* V<sub>2</sub>FeRu<sub>3</sub> (space group P4/mmm): r²SCAN mean Bader atomic volume of vanadium 9.1 Å³, mean Bader atomic volume of iron 10.6 Å³, mean Bader atomic volume of ruthenium 17.1 Å³
* CoTi<sub>6</sub>N<sub>3</sub> (space group P2<sub>1</sub>/m): r²SCAN Fermi-level density of states 0.49 per eV per atom
* K<sub>3</sub>HTe (space group Pm-3m): r2SCAN+rVV10 minimum K–H interatomic distance 2.65 Å, minimum K–Te interatomic distance 3.74 Å
* Sc<sub>2</sub>IrZn (space group Fm-3m): r²SCAN stiffness matrix element C<sub>11</sub> 175 GPa, stiffness matrix element C<sub>12</sub> 104 GPa, stiffness matrix element C<sub>44</sub> 63.4 GPa
* RbKSc<sub>2</sub>Br<sub>8</sub> (space group R-3): r2SCAN+rVV10 normalized first moment of the occupied Br 4p projected density of states about the VBM -1.03 eV
* HfVMn (space group Amm2): r²SCAN computed bandgap energy 0.0 eV
* C<sub>2</sub>H<sub>4</sub>N<sub>5</sub>NaO<sub>6</sub> (space group C2/c): r2SCAN+rVV10 H 1s electron count per atom (filled states) 0.4, normalized first moment of the occupied H 1s projected density of states about the VBM -5.61 eV
* FrVN<sub>2</sub> (space group Fd-3m): r2SCAN with spin–orbit coupling E<sub>g</sub> (r2SCAN+SOC) 0.74 eV
* ScAg<sub>2</sub>Al (space group Fm-3m): r²SCAN lightness in the CIE L*a*b* color space 72, CIELAB a* (+ red, − green) 11, b* value 5, chroma in the CIE L*a*b* colour space 12
* SrFe<sub>4</sub>As<sub>12</sub> (space group Im-3): r²SCAN Fe 3d electron count per atom (filled states) 7.0, centroid of the occupied Fe 3d PDOS (E<sub>F</sub> = 0) -1.54 eV, As 4s electron count per atom (filled states) 1.7, centroid of the occupied As 4s PDOS (E<sub>F</sub> = 0) -10.91 eV, As 4p electron count per atom (filled states) 3.4, centroid of the occupied As 4p PDOS (E<sub>F</sub> = 0) -3.42 eV
* Sb16Te3 (space group R-3m): r2SCAN+rVV10 bulk modulus B 39 GPa
* MnAsO<sub>4</sub> (manganese(III) arsenate) (space group Cmmm): r2SCAN+U volume 10 Å³ per atom [measured: MnAsO4 (P21/c): volume = 11.89 Å³/atom (293 K, diffraction)]
* Ba<sub>2</sub>PdPtAu<sub>6</sub> (space group C2/m): r²SCAN Fermi-level density of states 0.25 per eV per atom
* IrBrCl<sub>6</sub> (space group C2/c): r2SCAN+rVV10 effective mass of electrons 20.00 m_0
* PtAu<sub>2</sub> (space group P-3m1): r²SCAN Pt 5d electron count per atom (filled states) 9.1, centroid of the occupied Pt 5d PDOS (E<sub>F</sub> = 0) -2.75 eV, Au 5d electron count per atom (filled states) 9.7, centroid of the occupied Au 5d PDOS (E<sub>F</sub> = 0) -4.29 eV
* Sc3Al3C (space group Fd-3m): r²SCAN plasma frequency 2.42 eV, rms band velocity at the Fermi level 2.49 ×10⁵ m/s, interconnect figure of merit ρλ 22.3 ×10⁻¹⁶ Ω m²
* K<sub>2</sub>TlPu<sub>3</sub>O<sub>12</sub> (space group R-3m): r2SCAN+U V<sub>zz</sub>(K) -0.58 ×10²¹ V/m², EFG asymmetry parameter η at the K site 0.00, K quadrupolar coupling constant C<sub>Q</sub> (absolute value) 0.839 MHz, highest ν<sub>NQR</sub>(K) 0.419 MHz, V<sub>zz</sub>(Tl) -5.89 ×10²¹ V/m², EFG asymmetry parameter η at the Tl site 0.00
* U<sub>4</sub>Re<sub>7</sub>Si<sub>6</sub> (space group Im-3m): r²SCAN stiffness matrix element C<sub>11</sub> 374 GPa, stiffness matrix element C<sub>12</sub> 133 GPa, stiffness matrix element C<sub>44</sub> 120 GPa
* MgRhCu<sub>2</sub> (space group P4/mmm): r²SCAN worst-axis ρ<sub>0λ</sub> 9.45 ×10⁻¹⁶ Ω m²
* Y<sub>3</sub>Fe (space group Cmcm): r²SCAN (remark: metallic, and in good metals electrons carry most of the heat) Pugh ratio (K/G) 1.65, longitudinal sound velocity 4.11 km/s, transverse speed of sound 2.38 km/s, average sound velocity 2.64 km/s, Debye temperature 261 K, κ<sub>min</sub> 0.54 W/(m K)
* Tl2PbPuF8 (space group Pmmm): r²SCAN m<sub>e</sub>* (DOS) 30 m_0, conduction band effective density of states N<sub>c</sub> at 300 K 4.1e+21 cm^-3, energy offset of the next same-spin conduction band 0.00 eV, effective mass of a hole (m*<sub>h</sub>) 6.4 m_0, m*<sub>DOS</sub>,h 5.8 m_0, N<sub>v</sub> at 300 K 3.5e+20 cm^-3
* CuMgFeF<sub>6</sub> (space group P4<sub>2</sub>nm): r2SCAN+U effective mass of electrons 5.60 m_0
* CsTl<sub>2</sub>ZnCl<sub>5</sub> (space group I4/mcm): r2SCAN+rVV10 V<sub>zz</sub>(Zn) -1.52 ×10²¹ V/m², EFG asymmetry parameter η at the Zn site 0.00, Zn quadrupolar coupling constant C<sub>Q</sub> (absolute value) 4.50 MHz, highest ν<sub>NQR</sub>(Zn) 1.35 MHz
* Rb<sub>3</sub>KLi<sub>2</sub>Bi<sub>2</sub> (space group P3m1): r2SCAN+rVV10 mean Bader atomic volume of rubidium 33.3 Å³, mean Bader atomic volume of potassium 26.1 Å³, mean Bader atomic volume of lithium 5.6 Å³, mean Bader atomic volume of bismuth 83.2 Å³